DFT results

Q: What does LDA give for rock-salt lead telluride ((110) in-plane biaxial strain of -1%)?
A: The calculated lowest direct bandgap is 0.673 eV.
Measurements on unstrained PbTe (rocksalt, Fm-3m) find a smallest direct gap of 0.32 eV (300 K, direct).

Task: estimate the PBEsol result for Zn2MgS2Se (P3m1).
Answer: static dielectric constant κ 8.6

Task: estimate the PW91 result for NbLi2AsO6 (R3) (remark: doubtful).
Answer: hole eff. mass (directional harmonic avg.) 3.425 m₀

Task: estimate the r2SCAN+rVV10 result for Th2N2BrCl (P2_1/m) ((001) in-plane biaxial strain of +3%).
Answer: calculated lowest direct bandgap 3.124 eV

Q: What does PBE give for tetragonal lanthanum dicarbide (under an applied pressure of 4 GPa)?
A: The electronic density of states near the Fermi level (within about 0.2 eV) is 0.333 states/eV per atom, the Fermi-surface average of vF is 7.348 10⁵ m/s, the Drude plasma energy ħω_p averaged over directions is 5.756 eV, the unscreened plasma energy in the basal plane is 5.334 eV, the ωp ∥ c is 6.520 eV and the (ρλ)_avg over directions is 12.24 10⁻¹⁶ Ω m².

Task: estimate the PET-OMat-S (machine-learned potential) result for CdPbSeTe (R3m).
Answer: cell volume per atom 29.3 Å³ per atom

Task: estimate the PBE result for Sn3Si2GeO12 (P2) (under an applied pressure of 10 GPa) (remark: doubtful).
Answer: hole eff. mass (directional harmonic avg.) 5.009 m₀

Task: estimate the WC result for MnFeNi6 (P4/mmm).
Answer: electronic density of states near the Fermi level (within about 0.2 eV) 0.743 states/eV per atom, spin polarization near the Fermi level -37.34 % and largest single-site spin moment (m_max) 3.264 Bohr magnetons

Task: estimate the PBEsol result for TaAlC2 (P6_3mc) (remark: doubtful).
Answer: static dielectric constant κ 21.3

Q: What does PBEsol give for Sn2Nb (Fddd) (in the VSn2 lattice)?
A: The calculated band-gap energy is 0.00 eV.
As measured, unstrained Sn2Nb (Fddd) has a band gap of 0 eV (a metal, no gap).

Q: What does LAK give for a 2D sheet of WTe2 (tungsten ditelluride) (remark: without LO-TO splitting)?
A: The highest Γ-point phonon frequency is 245 cm⁻¹.

Q: What does WC give for Ni5PdCoFe7 (P4mm) (remark: doubtful: it includes the strain energy of another functional's geometry)?
A: The E_form is -0.03 eV atom⁻¹.

Task: estimate the RPBE result for Cu2ClI (R-3m) (remark: doubtful: the gap is so narrow that the bands may be crossed or inverted).
Answer: calculated lowest direct bandgap 0.217 eV

Q: What does LDA give for tetragonal pentatantalum trisilicide?
A: The cell volume per atom is 15.4 Å³ per atom.
Experiment gives it a volume of 15.44 Å³/atom (diffraction).

Q: What does revPBE give for NiCo6Fe7 (P2/m)?
A: The electronic density of states near the Fermi level (within about 0.4 eV) is 0.753 states/eV per atom, the spin polarization near the Fermi level is -62.38 % and the largest single-site spin moment (m_max) is 2.803 Bohr magnetons.

Task: estimate the r2SCAN result for FeGeO3 (iron metagermanate) (C2/c).
Answer: calculated band-gap energy 0.00 eV

Task: estimate the PBEsol result for Sn2BaPAs (P4mm) (in the BaZn2PAs lattice).
Answer: calculated band-gap energy 0.00 eV

Q: What does PBEsol give for Ta3ZrSi4 (Pmm2)?
A: The electronic density of states near the Fermi level (within about 0.2 eV) is 0.461 states/eV per atom.

Q: What does WC give for fluorite-type Sn2Pt (Fm-3m)?
A: The cell volume per atom is 22.4 Å³ per atom.
Measurements on it find a volume of 22.25 Å³/atom (diffraction).

Q: What does PET-OMAD-S (machine-learned potential) give for cubic tungsten trioxide?
A: The compression modulus is 234 GPa.
Measurements on WO3 (P21/c) find a bulk modulus of 27 GPa.

Q: What does MACE-MPA-0+D3(BJ) (machine-learned potential) give for InGa3Se3S (P3m1) (at 4.5 GPa)?
A: The cell volume per atom is 22.3 Å³ per atom.

Q: What does PET-OMat-S (machine-learned potential) give for Al6Sn (C2/m)?
A: The cell volume per atom is 18.6 Å³ per atom.

Task: estimate the PBEsol result for InZnScO4 (R3m).
Answer: static dielectric constant κ 13.6

Task: estimate the LDA result for SnSi3O8 (C2) (+1% uniaxial deformation along [001]).
Answer: lattice constant a 7.006 Å, unit-cell edge length b 6.952 Å, lattice constant c 7.147 Å, density ρ 3.158 g/cm^3, mean nearest-neighbor separation 1.645 Å and shortest bond length from Si to its first coordination sphere 1.612 Å

Q: What does rev-vdW-DF2 give for hexagonal boron nitride (-2.4% uniaxial deformation along [0001])?
A: The calculated lowest direct bandgap is 3.410 eV.
Experiment gives BN (hexagonal (layered), P63/mmc) a smallest direct gap of 6.42 eV (film, 300 K, photocurrent excitation spectroscopy).

Task: estimate the SevenNet-0 (machine-learned potential) result for Ta5C6 (P6_3/mcm).
Answer: shear modulus (VRH average) 108.2 GPa, VRH-averaged elastic modulus E 284.5 GPa, single-crystal elastic constant C11 391.0 GPa, single-crystal elastic constant C12 190.1 GPa, single-crystal elastic constant C13 192.4 GPa and single-crystal elastic constant C33 370.2 GPa

Task: estimate the PBE result for 4H-silicon carbide (initialized in the P63mc phase).
Answer: density ρ 3.157 g/cm^3, mean nearest-neighbor separation 1.897 Å, lattice constant a 3.099 Å, lattice constant c 10.14 Å and minimum nearest-neighbour distance for Si 1.896 Å
Measurements on SiC (P63mc) find a density of 3.208 g/cm³ (4H, 288 K) and a = 3.073, c = 10.053 Å (4H, 300 K, X-ray diffraction).

Q: What does PBE give for cinnabar-phase cadmium telluride?
A: The cell volume per atom is 31.9 Å³ per atom.
Measurements on CdTe (F-43m) find a volume of 34.01 Å³/atom (diffraction).

Task: estimate the PBE+D3(BJ) result for Zn3In2S6 (P3m1) (+3.6% biaxial strain in the (0001) plane) (remark: without LO-TO splitting).
Answer: highest Γ-point phonon frequency 372 cm⁻¹

Task: estimate the r2SCAN result for Ti2TaBa3O9 (P4/mmm) ((001) in-plane biaxial strain of +1%).
Answer: lattice strain perpendicular to the (001) planes -0.710 %

Q: What does LDA give for Si3C2Sn (P3m1) (at 8 GPa) (remark: doubtful: the k-mesh, or the interpolation on it, may be too coarse)?
A: The electronic density of states near the Fermi level (within about 0.2 eV) is 0.290 states/eV per atom.

Task: estimate the PBE result for InTi2N (P63/mmc) (remark: doubtful).
Answer: electronic density of states near the Fermi level (within about 0.2 eV) 0.613 states/eV per atom